Calculated properties

Crystal & Symmetry & System & Functional & Remark & Result & measured \\
\hline
AlB$_{7}$N$_{8}$ & Fmm2 & pressure: 1 GPa & DFT (LDA) & - & calculated direct gap E$_{g}$,dir 3.522 eV & - \\
ruthenium ditelluride (RuTe$_{2}$) & Pa$\bar{3}$ & +3% biaxial strain parallel to (001) & DFT (PBE) & without LO-TO splitting & highest phonon wavenumber at q = 0 (without LO–TO splitting) 213 cm-1 & unstrained RuTe2 (Pa-3): highest zone-centre phonon 247 cm⁻¹ (single crystal, 80 K, far-infrared reflectance peak) \\
lithium hydrogen sulfide (LiHS) & Ama2 & applied [001]–[010] shear of +2.25% & hybrid DFT (HSE06) & - & calculated E$_{g}$ 4.63 eV & - \\
silicon dioxide (SiO$_{2}$) & P6$_{2}$22 & -2% biaxial strain parallel to (0001) & PET-OMat-S (machine-learned potential) & - & volume 13.8 A^3/atom & unstrained SiO2 (P6222): volume 13.23 Å³/atom (diffraction) \\